Calculated properties

Mg6Pd8SbAs (No. 10), (001) biaxial strain, ε∥ = +1%, ε⊥ = 0; r²SCAN; average nearest-neighbor distance 2.721 Å; shortest center-to-vertex distance in the As coordination polyhedron 2.683 Å; longest As–neighbour distance in the first coordination sphere 2.755 Å
C10H6Se2 (No. 2), +1% (001) biaxial strain; HSE06+D3; longest C–neighbour distance in the first coordination sphere 1.437 Å
cubic lead hafnate (No. 221); r²SCAN50; mean atomic volume 14 Å^3/atom [experimental value: PbHfO3 (Pbam): volume = 13.97 Å³/atom (diffraction)]
KDyTe2 (No. 166); MACE-MPA-0 (machine-learned potential); lowest Γ-point phonon frequency excluding acoustic modes (imaginary reported as negative) 77.84 cm⁻¹